Computed values

We ran HSE on K5H4F in R-3m (remark: without LO-TO splitting) and found that its ω_max(Γ) is 802 1/cm.
We ran GGA-PBEsol on Pb2CdSnTe4 in #99 (ε_biax = -1.6% in the (110) plane) (remark: without LO-TO splitting) and found that its ω_max(Γ) is 129 1/cm.
We ran SevenNet-l3i5 (machine-learned potential) on ordered Mg0.5Zn0.5Se in #166 (remark: without LO-TO splitting) and found that its ω_max(Γ) is 232 1/cm.
When PbCdSnS3 in #156 (ε_biax = -0.75% in the (0001) plane) is calculated with HSE (remark: without LO-TO splitting), the ω_max(Γ) is 254 1/cm.
When Au3Zn in #123 is calculated with GGA-PBEsol (remark: without LO-TO splitting), the ω_max(Γ) is 177 1/cm.
When SbTaO4 in #36 is calculated with r²SCAN (remark: without LO-TO splitting), the ω_max(Γ) is 909 1/cm.
We ran PET-OMAD-S+D3(BJ) (machine-learned potential) on PtZnC4N4 in P42/mcm (remark: without LO-TO splitting) and found that its ω_max(Γ) is 2252 1/cm.
We ran GGA-PBEsol on LuScAu2O6 in #10 (ε_biax = +1.5% in the (100) plane) (remark: without LO-TO splitting) and found that its ω_max(Γ) is 745 1/cm.
We ran PET-MAD-S 1.6 (machine-learned potential) on ordered In0.8Ga0.2P0.8As0.2 in #44 (remark: without LO-TO splitting) and found that its ω_max(Γ) is 346 1/cm.
We ran PET-OMat-S (machine-learned potential) on LiBaAs in #194 (remark: without LO-TO splitting) and found that its ω_max(Γ) is 327 1/cm.
When L12 Fe3Pt ((111) biaxial strain, ε_∥ = +3%, ε_⊥ = 0) is calculated with GGA-PBEsol (remark: without LO-TO splitting), the ω_max(Γ) is 264 1/cm.
When Rh7Co in #225 is calculated with HSE (remark: not the ground state; without LO-TO splitting), the ω_max(Γ) is 252 1/cm.
We ran GAM on Ca2ZnO2ClBr in #107 (remark: without LO-TO splitting) and found that its ω_max(Γ) is 583 1/cm.
When Te in #152 (2 GPa) is calculated with r²SCAN (remark: without LO-TO splitting), the ω_max(Γ) is 136 1/cm. When Te (crystalline tellurium (helical chains), P3121) at ambient pressure is measured, the highest zone-centre phonon is 144 cm⁻¹ (Raman spectroscopy).
When PbTe in P63/mmc (-1.2% biaxial strain in the (11-20) plane) is calculated with r²SCAN (remark: without LO-TO splitting), the ω_max(Γ) is 109 1/cm. Experiment gives unstrained PbTe (Fm-3m) a highest zone-centre phonon of 31.69 cm⁻¹ (300 K, zone-centre TO phonon).
When RbNa2H3 in Immm (-0.75% uniaxial strain along [001]) is calculated with GGA-PBEsol (remark: without LO-TO splitting), the ω_max(Γ) is 913 1/cm.